Q: What does PBEsol give for CaTiIr (P4/nmm)?
A: The product of resistivity and electron mean free path in the ab plane is 11.27 10⁻¹⁶ Ω m², the out-of-plane (c-axis) ρλ product is 35.16 10⁻¹⁶ Ω m², the Poisson's ratio (Voigt–Reuss–Hill average) is 0.374, the polycrystalline longitudinal sound velocity is 3.730 km/s, the v_t (polycrystal) is 1.673 km/s and the Debye temperature Θ_D from the average sound velocity is 201.9 K.

Q: What does WC give for MgGaBi (F-43m)?
A: The Poisson's ratio (Voigt–Reuss–Hill average) is 0.417.

Task: estimate the HSE06 result for AgTlSe (Pnma) ((010)-plane biaxial strain: -1.6%).
Answer: d_max from Ag to its first coordination shell 2.936 Å and (010) out-of-plane strain 1.797 %

Task: estimate the WC result for ordered Mg0.2Cd0.8Te (I-4m2).
Answer: effective mass of electrons 0.08 mₑ

Task: estimate the PET-OMAD-S (machine-learned potential) result for AlIn2Te2S2 (Cm).
Answer: mean atomic volume 24.7 Å³ per atom

Task: estimate the PBEsol result for Ba3Cd3SbAs2H3 (R3) (using the Ba3Mg3SbAs2H3 cell parameters) (remark: doubtful).
Answer: one-third of the trace of the high-frequency dielectric tensor 11.90 and directionally averaged long-wavelength refractive index 3.450

Task: estimate the PET-MAD-S 1.6 (machine-learned potential) result for ScGaCu2O4 (P-3m1) (1 + 1 superlattice).
Answer: Debye temperature Θ_D from the average sound velocity 474.1 K

Task: estimate the HSE06 result for SrSnTeO6 (P312).
Answer: ΔE_f -1.81 eV atom⁻¹

Task: estimate the HSE06 result for Mg2SnS3O (Cm) ([001]–[010] shear strain: +1.8%).
Answer: minimum optical phonon frequency ω_min at the Γ point (imaginary modes negative) 85.00 cm^-1

Q: What does PBEsol give for Ga2AlP2As (I-4m2)?
A: The v_t (polycrystal) is 3.440 km/s and the Debye temperature Θ_D from the average sound velocity is 412.1 K.

Task: estimate the PBEsol result for LiTiNO (P-6m2) (remark: doubtful).
Answer: effective mass of electrons 0.72 mₑ

Q: What does r²SCAN give for MgYCu4 (F-43m)?
A: The DOS near E_F (about ±0.2 eV) is 0.416 states/eV per atom, the ħω_p (directional average) is 4.669 eV and the direction-averaged resistivity scaling figure of merit (ρ_0λ) is 13.28 10⁻¹⁶ Ω m².

Task: estimate the PBEsol result for Ca2In4SO7 (R3m).
Answer: polycrystalline longitudinal sound velocity 5.242 km/s, v_t (polycrystal) 2.429 km/s and Debye temperature Θ_D from the average sound velocity 330.5 K

Q: What does r²SCAN give for Tl3BiSe3 (R3m)?
A: The effective mass of electrons is 0.38 mₑ.

Task: estimate the HSE06 result for NaCuC2 (P4/mmm) ((110)-plane biaxial strain: -1%).
Answer: theoretical energy gap 1.98 eV

Task: estimate the PET-OMat-S (machine-learned potential) result for Y8Si5C (I-4) (-1.2% biaxial strain in the (001) plane).
Answer: mean atomic volume 22.8 Å³ per atom

Experimentally, ZnSe (zinc blende, F-43m) has a highest zone-centre phonon of 205 cm⁻¹ (powder, 300 K, Raman scattering).
Task: estimate the PBEsol result for ZnSe (Fm-3m) (remark: without LO-TO splitting).
Answer: highest optical phonon frequency at Γ 82 cm^-1

Q: What does vdW-DF3-opt1 give for TaNbAsBi (Pmm2)?
A: The theoretical energy gap is 0.00 eV.

Task: estimate the rMS-RPBEl result for TaAuNi2 (I4/mmm) (using the TaRhNi2 cell parameters).
Answer: DOS near E_F (about ±0.2 eV) 0.732 states/eV per atom, average Fermi velocity 2.667 10⁵ m/s and largest single-site spin moment (m_max) 0.000 μ_B

Task: estimate the LDA result for defect chalcopyrite zinc aluminum telluride.
Answer: mean atomic volume 28.9 Å³ per atom

Task: estimate the HISS result for MnRh2Al3 (P4/mmm) ((001) in-plane biaxial strain of +1.5%, no out-of-plane cell relaxation) (remark: doubtful: the cell isn't fully relaxed).
Answer: net magnetization 0.55 μB/atom

Q: What does PBEsol give for Ba2Pt2RhAuB4 (C222)?
A: The DOS near E_F (about ±0.2 eV) is 0.332 states/eV per atom, the Hill shear modulus is 47.69 GPa, the E_Hill is 121.5 GPa, the Poisson's ratio (Voigt–Reuss–Hill average) is 0.274, the polycrystalline longitudinal sound velocity is 3.990 km/s and the v_t (polycrystal) is 2.226 km/s.

Task: estimate the MACE-MPA-0 (machine-learned potential) result for Hf3ZrSb2 (C2/m).
Answer: highest Gamma-point phonon wavenumber of the calculated cell 211.7 cm^-1 and energy relative to the composition-weighted average of Zr2Sb and Hf2Sb in their I4/mmm forms 18.74 meV per atom

Task: estimate the PBEsol result for Al3PAs2 (I-4m2) ((110)-plane biaxial strain: -0.8%).
Answer: ΔE vs. the undeformed cell 1.051 meV per atom and mean in-plane normal stress in the tension-positive convention -0.928 GPa

Q: What does PBEsol give for TiPdNi2Ge2 (P4mm)?
A: The minimum optical phonon frequency ω_min at the Γ point (imaginary modes negative) is 82.86 cm^-1.

Task: estimate the rev-vdW-DF2 result for CdI2-type hafnium disulfide ((0001)-plane biaxial strain: +0.75%).
Answer: mean atomic volume 22.2 Å³ per atom

Task: estimate the LDA result for ZrRuPdSi2 (I-4m2).
Answer: ΔE_f -0.82 eV atom⁻¹

Task: estimate the MS-PBEl result for CrAsSiO (P4/nmm) (remark: doubtful).
Answer: DOS near E_F (about ±0.2 eV) 0.190 states/eV per atom

Task: estimate the WC result for calcium carbide (C2/c) (using the SrC2 cell parameters).
Answer: theoretical energy gap 2.40 eV

Task: estimate the optB88-vdW result for VWO5 (Amm2) (using the RuWO5 cell parameters).
Answer: DOS near E_F (about ±0.2 eV) 0.395 states/eV per atom, spin polarization near E_F 88.51 % and largest single-site spin moment (m_max) 0.865 μ_B

Task: estimate the PET-OMat-S (machine-learned potential) result for VNi5 (P-62m) (remark: without LO-TO splitting).
Answer: highest optical phonon frequency at Γ 297 cm^-1

Q: What does HSE06 give for Sc3CoIn2 (P4/mmm)?
A: The theoretical energy gap is 0.00 eV.